Simulation summary

At the PBEsol level, a two-dimensional crystal of VHfSe4 [P2/m] (2 ML) shows a work function φ of 5.41 eV.
At the PBEsol level, the (001) face of osbornite (TiN) (t_film = 8.4 Å) shows a work function φ of 2.82 eV. In the lab, TiN (Fm-3m) shows a work function of 4.7 eV.
According to PBEsol, the (100) VNb2N3 surface [Pmn2_1] (t_film = 7.3 Å) has a work function φ of 3.74 eV.
According to PBE, the (11-20) AlTaTiC surface [P6_3mc] (t_film = 4.6 Å) has a work function φ of 3.78 eV.
According to PBEsol, the (110) zinc-blende HfC surface (t_film = 8.9 Å) (remark: doubtful) has a work function φ of 3.11 eV. In the lab, HfC (Fm-3m) shows a work function of 4.63 eV.
According to PBEsol, the (010) ordered Zr0.5Ti0.5C surface [Pmmn] (t_film = 4.8 Å) has a work function φ of 4.19 eV.
At the PBEsol level, the (10-10) surface of Si2CGe [P63mc] (5.9 Å film) shows a work function φ of 4.65 eV.
At the r²SCAN level, Sb substituting for Te (4-fold site) in a sheet of LaTe3 (1 in 24) (remark: doubtful) shows a work function φ of 5.68 eV.
At the PBEsol level, the (010) surface of ScInN2 [C2/m] (4.8 Å film) shows a work function φ of 4.14 eV.
At the PBEsol level, the (100) surface of TiNiSi2 [Pmn21] (7.6 Å film) shows a work function φ of 4.35 eV.
According to r²SCAN, the (0001) D019 Co3Nb surface (t_film = 8.3 Å) has a work function φ of 5.04 eV.
According to PBE, the (100) surface of RhGe [Pnma] (11.3 Å film) has a work function φ of 4.54 eV.
According to PBEsol, the (100) Cu2Ni surface [Immm] (t_film = 5.0 Å) has a work function φ of 4.60 eV.
According to PBEsol, the (001) AgTa surface [P4/nmm] (t_film = 12.1 Å) has a work function φ of 4.68 eV.
According to r²SCAN, the (11-20) VTi2CN2 surface [P3m1] (t_film = 5.9 Å) has a work function φ of 3.63 eV.
At the r²SCAN level, a two-dimensional crystal of MoPI [P6_3mc] (1-layer slab) (remark: doubtful) shows a work function φ of 3.39 eV.